Simulation summary

MACE-MPA-0 (machine-learned potential) gives Zn4Cd3MgO8 (P3m1, no. 156) an E_form of -1.53 eV per atom.
DFT (PBE) predicts that the (100) face of titanium dioxide(B) (film thickness 11.8 Å) has an E_vac − E_VBM of 7.51 eV. As measured, TiO2 (phase not stated) has an ionisation energy of 7.3 eV.
DFT (r2SCAN) gives a Cu3Au-type SnPd3(111) slab (film thickness 9.3 Å) an E_vac − E_F of 4.75 eV.
DFT (PBEsol) predicts that a neutral vacant zinc site (VZn) in hexagonal zinc telluride (P63mc, no. 186) (cell size N_atoms = 36) has an average outward movement of the atoms coordinating the defect site of -0.181 Å and a maximum host-atom displacement Δr_max of 0.229 Å.
DFT (PBE) gives the (100) face of bismuth indate (BiInO3) (Pnma, no. 62) (film thickness 9.1 Å) an electron affinity (EA) of 3.94 eV.
PET-OMat-S (machine-learned potential) gives MnP-type IrSi (Pnma) an E_form of -0.69 eV per atom. As measured, IrSi (Pnma) has a formation enthalpy of -0.694 eV/atom (298 K).
DFT (PBE) predicts that ordered SnTe0.75S0.25 (Pm-3m, no. 221) (remark: doubtful: it includes the strain energy of another functional's geometry) has a mixing energy relative to SnTe and SnS in the Fm-3m structure of 55.38 meV atom⁻¹.
DFT (PBEsol) gives CdBaAsF (P4/nmm, no. 129) a cell volume per atom of 22.6 Å³ per atom.
DFT (PBEsol) gives manganese at the nickel position (MnNi) in L12 Pt3Ni (Pm-3m, no. 221) (1/8 substitution) (remark: doubtful) a substitution energy of -1.02 eV.
DFT (PBEsol) predicts that KCu3S2 (C2/m) has a cell volume per atom of 17.2 Å³ per atom. Measurements on it find a volume of 18.23 Å³/atom (diffraction).
PBE+D3 gives GeSiCSn (R3m) a density of electronic states g(E) within roughly 0.2 eV on either side of the Fermi level of 0.046 states/eV per atom.
PW91 predicts that Ag4LaLi3 (Im-3m, no. 229) has an E_form of -0.07 eV per atom.
DFT (PBE) predicts that a NiTiSi4(11-20) slab (R-3m, no. 166) (film thickness 3.6 Å) has an E_vac − E_F of 4.05 eV.
DFT (PBEsol) predicts that Bi substituting for Cd in Li2CdZnP2 (R3m) (25% Bi) (remark: doubtful) has a cell spin magnetic moment of 0.000 Bohr magnetons and a largest atomic spin magnetic moment of 0.000 Bohr magnetons.
DFT (PBE) gives a neutral aluminum-on-gallium antisite defect (AlGa) in AlGaIn2O6 (R3, no. 146) (pure-element reservoirs, 40-atom supercell) an energy of formation of -2.69 eV.
DFT (r2SCAN) predicts that A15 PbNb3 has a density of electronic states g(E) within roughly 0.4 eV on either side of the Fermi level of 1.109 states/eV per atom.
DFT (PBE) gives NiPt3Si4 (Pm, no. 6) a density of electronic states g(E) within roughly 0.4 eV on either side of the Fermi level of 0.282 states/eV per atom.
vdW-DF-C09 gives a neutral vacant zinc site (VZn) (site 2 of 3) in ordered Mg0.5Zn0.5O (Cm, no. 8) (cell size N_atoms = 36) a cell spin magnetic moment of 2 Bohr magnetons and a largest atomic spin magnetic moment of 0.322 Bohr magnetons.
DFT (PBEsol) gives SnNi3 (P63/mmc, no. 194) a unit-cell parameter a of 5.231 Å and a unit-cell parameter c of 4.194 Å. Experiment gives it a = 5.293, c = 4.243 Å (Mg3Cd type (D0_19), low-temperature form, Ni-rich limit of homogeneity range).
optB88-vdW predicts that Ru3LaGe2 (P6/mmm, no. 191) has a density of electronic states g(E) within roughly 0.4 eV on either side of the Fermi level of 0.890 states/eV per atom.
DFT (PBEsol) gives an AlAg(11-20) slab (R-3m, no. 166) (film thickness 4.4 Å) (remark: doubtful: it includes the strain energy of another functional's geometry) a surface energy per unit area of 1.21 J m-2.
DFT (r2SCAN) gives ordered Sn0.25Si0.75C (P-43m, no. 215) a cell volume per atom of 11.6 Å³ per atom.
DFT (PBE) gives Zn3Mg5S6SeTe (Cm, no. 8) (remark: doubtful: it includes the strain energy of another functional's geometry) a mixing energy relative to Zn8S6SeTe and Mg8S6SeTe in the Cm structure of 7.487 meV atom⁻¹.
PBE+D3(BJ) gives the (100) surface of InAl2PAs2 (Imm2) (6.1 Å film) a calculated direct gap E_g,dir of 0.690 eV.